Calculated properties

With TPSS, we obtain for cubic Rb2AgBiCl6 (space group Fm-3m, #225) a direction-averaged hole mass mh (harmonic mean) of 0.445 m₀.
Calculations on orthorhombic TiWO5 (space group Amm2, #38) ([001] axis strained uniaxially by +1.5%) with GGA-PBE yield a distance from O to its farthest first-shell neighbor of 2.060 angstrom and an average Poisson strain of -0.336 %.
With GGA-PBEsol, we obtain for Cd3Te3O10 (space group P21) a ρ of 6.252 g cm⁻³, a mean nearest-neighbour distance of 1.953 angstrom, a cell parameter a of 8.438 angstrom, a unit-cell edge length b of 5.443 angstrom, a c of 10.84 angstrom and a cell angle beta (conventional cell) of 110.2 °.
With GGA-PBE, we obtain for NaLiTaNbO6 (space group R3) (-0.8% biaxial strain in the (0001) plane) a CBM effective mass of 1.43 m₀.
Calculations on β-InSe with DFT-LDA yield a volume per atom of 27.8 A^3/atom.
In experiments on Li3VO4 (Pmn21), the optical gap is 3.87 eV (single crystal, UV-visible transmission edge). With HSE, we obtain for betaII-Li3VO4 a calculated Eg of 5.66 eV.
Measurements on AlAs (F-43m) find a shear modulus of 42.4 GPa and a Young's modulus of 116 GPa. With r²SCAN, we obtain for wurtzite AlAs (space group P63mc, #186) a direction-averaged hole mass mh (harmonic mean) of 0.337 m₀, a GH of 43.92 GPa, a polycrystalline Young's modulus (Hill) of 110.5 GPa, an elastic modulus C11 of 140.9 GPa and an elastic modulus C12 of 51.44 GPa.
Calculations on tetragonal Ti4H5 (space group P-42m, #111) ((001)-plane biaxial strain: +1.5%) with GGA-PBEsol yield a calculated Eg of 0.00 eV.
Experimentally, KMgF3 (Pm-3m) has a volume of 12.67 Å³/atom (diffraction). With GGA-PBE, we obtain for cubic perovskite KMgF3 (space group Pm-3m, #221) a volume per atom of 13.3 A^3/atom.
Calculations on BiMnS3 (space group C2/m) (+1.5% biaxial strain in the (010) plane) with rev-vdW-DF2 yield a cell parameter a of 6.507 angstrom, a unit-cell edge length b of 10.79 angstrom, a c of 6.676 angstrom, a ρ of 5.427 g cm⁻³, a mean nearest-neighbour distance of 2.406 angstrom and a smallest first-neighbour distance of bismuth of 2.706 angstrom.
Calculations on rhombohedral ScGaZnO4 (space group R3m, #160) with GGA-PBE yield a ΔHf of -2.35 eV per atom.
Calculations on trigonal Ag2PdSn (space group P3m1, #156) with PET-OMat-S (machine-learned potential) yield a wavenumber of the lowest-lying optical phonon at the Brillouin zone centre (negative if imaginary) of 48.49 1/cm.
Calculations on rhombohedral CdZrO3 (space group R3c, #161) with B3LYP yield a calculated Eg of 4.65 eV.
With GGA-PBEsol, we obtain for rhombohedral Ag3Cu3Al2 (space group R-3m, #166) a cell parameter a of 4.303 angstrom, a c of 21.19 angstrom, a ρ of 8.330 g cm⁻³, a mean nearest-neighbour distance of 2.575 angstrom, a smallest first-neighbour distance of copper of 2.527 angstrom and a distance from Cu to its farthest first-shell neighbor of 3.194 angstrom.
With PBE+D3(BJ), we obtain for trigonal VPtSSe3 (space group P3m1, #156) ((0001)-plane biaxial strain: -4.5%) a cell parameter a of 3.420 angstrom, a c of 11.24 angstrom, a ρ of 7.512 g cm⁻³, a mean nearest-neighbour distance of 2.448 angstrom, a smallest first-neighbour distance of platinum of 2.477 angstrom and a distance from Pt to its farthest first-shell neighbor of 2.479 angstrom.
With MACE-MPA-0 (machine-learned potential), we obtain for Lu2GaAlO6 (space group R3) (on the lattice of In2GaAlO6) a wavenumber of the lowest-lying optical phonon at the Brillouin zone centre (negative if imaginary) of 127.1 1/cm.
With PBE+U, we obtain for hexagonal Gd5Pd3Ni6As7 (space group P-6, #174) a ΔHf of -0.81 eV per atom.
With SCAN, we obtain for rhombohedral MgSiP2 (space group R-3m, #166) a DOS within ~0.2 eV of EF of 0.309 states/eV per atom and a mean Fermi speed of 5.873 10⁵ m/s.
Experimentally, RbBr (Fm-3m) at ambient pressure has a volume of 40.65 Å³/atom (diffraction). With MACE-MPA-0+D3(BJ) (machine-learned potential), we obtain for B1 RbBr (P = 3 GPa) a volume per atom of 34.7 A^3/atom.
With PET-OMat-S+D3(BJ) (machine-learned potential), we obtain for trigonal ordered InSe0.75S0.25 (space group P3m1, #156) (P3m1 ordering, 17% unlike pairs) a volume per atom of 28.5 A^3/atom.
With DFT-LDA, we obtain for rhombohedral SbB5N6 (space group R32, #155) (remark: doubtful: it includes the strain energy of another functional's geometry) a ΔHf of -0.86 eV per atom.
Calculations on CsInO2 (space group P63/mmc) (at 16 GPa) with r²SCAN yield a direction-averaged hole mass mh (harmonic mean) of 1.221 m₀.
In experiments on LiH2N (I-4), the volume is 8.15 Å³/atom (diffraction). Calculations on tetragonal LiH2N (space group P42/ncm, #138) with MACE-MPA-0+D3(BJ) (machine-learned potential) yield a volume per atom of 7.4 A^3/atom.
Experiment gives CdTe (F-43m) a volume of 34.01 Å³/atom (diffraction). With MACE-MPA-0 (machine-learned potential), we obtain for hexagonal CdTe (space group P6422, #181) a volume per atom of 32.2 A^3/atom.